Calculated properties

Within r2SCAN meta-GGA, Sc2YAl2N5 (R-3m) is found to have an average volume per atom of 11 Å³ per atom. Within optPBE-vdW, CuCrO2 (Cmcm) (-1.5% uniaxial strain along [100]) is found to have an average volume per atom of 11 Å³ per atom. Experimentally, unstrained CuCrO2 (R-3m) has a volume of 10.91 Å³/atom (diffraction). Within DFT-LDA, LaPt4Al3 (R-3m) is found to have an average volume per atom of 17 Å³ per atom. Within MACE-MPA-0 (machine-learned potential), TiV3C2P2 (P3m1) is found to have an average volume per atom of 11 Å³ per atom. Within PET-OMat-S (machine-learned potential), Cs2NaLiTe2 (P-4m2) is found to have an average volume per atom of 39 Å³ per atom. alpha-elemental tin (biaxially strained by -1% in the (111) plane) was studied in optB88-vdW, where its average volume per atom equals 36 Å³ per atom. In experiments on unstrained Sn (Fd-3m), the volume is 34.19 Å³/atom (diffraction). Within PET-MAD-S 1.6 (machine-learned potential), SnSi6C (P3m1) (at 5 GPa) is found to have an average volume per atom of 18 Å³ per atom. Within MACE-MPA-0 (machine-learned potential), ordered Zr2As0.75P0.25 (I4mm) is found to have an average volume per atom of 19 Å³ per atom. Within DFT (PBEsol), Pd4AgAl5 (P4/mmm) is found to have an average volume per atom of 14 Å³ per atom. MgAl2O4 (Imma) was studied in r2SCAN meta-GGA, where its average volume per atom equals 9 Å³ per atom. When MgAl2O4 (Fd-3m) is measured, the volume is 9.87 Å³/atom (diffraction). Within HSE06 hybrid DFT, Co2Ni3Ag (P4/mmm) (biaxially strained by +1.5% in the (001) plane) (remark: doubtful: the cell isn't fully relaxed) is found to have an average volume per atom of 13 Å³ per atom. Within r2SCAN+rVV10+SOC, KCd2AlS4 (I-42m) is found to have an average volume per atom of 24 Å³ per atom. Lu2TaNbSe8 (C2) was studied in rev-vdW-DF2, where its average volume per atom equals 24 Å³ per atom. Within r2SCAN meta-GGA, RbCoF6 (R-3m) is found to have an average volume per atom of 15 Å³ per atom. SrGeF6 (Fm-3m) was studied in r2SCAN+rVV10+SOC, where its average volume per atom equals 18 Å³ per atom. Within MS-B86bl, LaYPt2 (Amm2) (biaxially strained by -0.8% in the (001) plane) is found to have an average volume per atom of 23 Å³ per atom. Within r2SCAN+SOC, ScPt2Ag (I4/mmm) is found to have an average volume per atom of 16 Å³ per atom. Within r2SCAN meta-GGA, Y2ZrP3 (I4/mmm) (biaxially strained by -1% in the (001) plane) is found to have an average volume per atom of 21 Å³ per atom. Sc3Cu2 (I4/mmm) (under 4 GPa pressure) was studied in MACE-MPA-0 (machine-learned potential), where its average volume per atom equals 18 Å³ per atom. Within HSE06 hybrid DFT, niobium gallium carbide MAX phase is found to have an average volume per atom of 14 Å³ per atom. Within DFT (PBEsol), MgZnHgO3 (P2/m) (+2% [001] uniaxial strain) is found to have an average volume per atom of 12 Å³ per atom. Cs2RbNbSe3Te (Cm) was studied in MACE-MPA-0 (machine-learned potential), where its average volume per atom equals 42 Å³ per atom. Within SCAN+rVV10, In6P5As (P-4m2) is found to have an average volume per atom of 26 Å³ per atom. GaPS2Se2 (P1) was studied in DFT (PBEsol), where its average volume per atom equals 24 Å³ per atom.